With DFT-r2SCAN, we obtain for dinickel boride (space group I4/mcm) a density of states within about 0.2 eV of the Fermi level of 0.585 states/eV per atom.
With HSE06+D3(BJ), we obtain for HfNbPtS6 (space group P3m1) (+2% uniaxial strain along [11-20]) a density of states within about 0.2 eV of the Fermi level of 0.183 states/eV per atom.
With DFT-HSE06, we obtain for CuIr$_{3}$N (space group Pm$\bar{3}$m) a density of states within about 0.2 eV of the Fermi level of 0.463 states/eV per atom, a shear modulus (Hill average) of 97.69 GPa, a Young's modulus (Hill average) of 263.7 GPa, an elastic constant C11 of 466.7 GPa, an elastic constant C12 of 204.9 GPa and an elastic constant C44 of 80.19 GPa.
With AM05, we obtain for TiMo5 (space group P-3m1) a density of states within about 0.2 eV of the Fermi level of 0.533 states/eV per atom.
When VSi2 (P6222) is measured, the shear modulus is 147.9 GPa (single crystal, Hill average of measured single-crystal elastic constants) and the Young's modulus is 342.6 GPa (single crystal, Hill average of measured single-crystal elastic constants). With DFT-PBEsol, we obtain for vanadium disilicide (space group I4/mmm) a density of states within about 0.2 eV of the Fermi level of 0.398 states/eV per atom, a mean Fermi velocity of 5.081 10⁵ m/s, a shear modulus (Hill average) of 136.7 GPa, a Young's modulus (Hill average) of 329.0 GPa, an elastic constant C11 of 260.7 GPa and an elastic constant C12 of 176.0 GPa.
With MS-B86bl, we obtain for SnTa$_{2}$ (space group I4/mmm) a density of states within about 0.2 eV of the Fermi level of 0.444 states/eV per atom and a mean Fermi velocity of 5.148 10⁵ m/s.
Calculations on americium oxychloride (space group P4/nmm) ([110] axis strained uniaxially by +1.5%) with DFT-r2SCAN (remark: doubtful) yield a density of states within about 0.2 eV of the Fermi level of 0.669 states/eV per atom and a spin polarisation near the Fermi level of 100 %.
With DFT (LDA), we obtain for Fe$_{7}$Ti$_{2}$ (space group Fmmm) a density of states within about 0.2 eV of the Fermi level of 1.232 states/eV per atom, a spin polarisation near the Fermi level of 1.20 % and a largest spin moment on one atom of 1.747 μB.
Calculations on PdSc$_{3}$ (space group Cmcm) (at the lattice parameters of Sc$_{3}$Ni) with AM05 yield a density of states within about 0.2 eV of the Fermi level of 1.522 states/eV per atom.
Calculations on NiCu5 (space group Cmmm) (at 5 GPa) with AM05 yield a density of states within about 0.2 eV of the Fermi level of 0.369 states/eV per atom.
Calculations on Ag$_{5}$ZrSc$_{4}$ (space group P4/mmm) with rev-vdW-DF2 yield a density of states within about 0.2 eV of the Fermi level of 0.979 states/eV per atom.
With DFT (LDA), we obtain for Mg3GaSn4 (space group Pmmm) a density of states within about 0.2 eV of the Fermi level of 0.434 states/eV per atom.
With DFT (LDA), we obtain for Al$_{3}$Co$_{4}$Si (space group P4/mmm) (pressurized to 10 GPa) a density of states within about 0.2 eV of the Fermi level of 0.684 states/eV per atom, a largest spin moment on one atom of 0.000 μB and a spin polarisation near the Fermi level of 13.28 %.
Calculations on TaZr$_{5}$Si$_{4}$ (space group P4/m) ((001) biaxial strain, ε = +1.2%) with BEEF-vdW yield a density of states within about 0.2 eV of the Fermi level of 0.651 states/eV per atom.
With DFT-r2SCAN, we obtain for ordered CoGa$_{0.8}$Al$_{0.2}$ (space group P4/mmm) (+1.5% [110] uniaxial strain, lateral dimensions fixed) (remark: doubtful: the average over energy may be far from the value at the Fermi level itself, and can even change the other way) a density of states within about 0.2 eV of the Fermi level of 0.569 states/eV per atom.
Calculations on MgGeSi2N4 (space group I-4) with DFT-PBEsol yield a density of states within about 0.2 eV of the Fermi level of 0.083 states/eV per atom.
Experiment gives Mn3Si (Fm-3m) at ambient pressure an ordered moment of 0.19 μB (single crystal, for Mn, single-crystal neutron diffraction). Calculations on trimanganese silicide (space group Pm$\bar{3}$n) (pressurized to 8 GPa) with DFT-PBEsol yield a density of states within about 0.2 eV of the Fermi level of 1.385 states/eV per atom, a spin polarisation near the Fermi level of 31.25 % and a largest spin moment on one atom of 0.473 μB.
Calculations on CoPd4Zn (space group P4/mmm) with DFT-HSE06 yield a density of states within about 0.2 eV of the Fermi level of 0.281 states/eV per atom, a spin polarisation near the Fermi level of -25.93 % and a largest spin moment on one atom of 2.471 μB.
With DFT (LDA), we obtain for NiPt$_{2}$Fe (space group P4/mmm) a density of states within about 0.2 eV of the Fermi level of 1.317 states/eV per atom, a mean Fermi velocity of 3.113 10⁵ m/s, a spin polarisation near the Fermi level of -12.08 %, a largest spin moment on one atom of 2.704 μB, a magnetocrystalline anisotropy (positive for an easy axis) of 1.674 meV/atom and a magnetocrystalline anisotropy per volume (positive for an easy axis) of 20.48 MJ/m³.
With MVS, we obtain for In$_{2}$AuAg$_{3}$Ba$_{3}$ (space group Cm) a density of states within about 0.2 eV of the Fermi level of 0.657 states/eV per atom.
Calculations on PdRh$_{4}$Sc$_{5}$ (space group P4/mmm) with DFT-PBEsol yield a density of states within about 0.2 eV of the Fermi level of 0.453 states/eV per atom.
With AM05, we obtain for La5Ag4Al (space group P4/mmm) a density of states within about 0.2 eV of the Fermi level of 1.008 states/eV per atom.
Calculations on TaCo4Al3 (space group P4/mmm) with DFT (LDA) yield a density of states within about 0.2 eV of the Fermi level of 0.402 states/eV per atom.
Calculations on nickel diselenide (space group R$\bar{3}$m) with HSE06+D3(BJ) yield a density of states within about 0.2 eV of the Fermi level of 0.396 states/eV per atom and a mean Fermi velocity of 4.524 10⁵ m/s.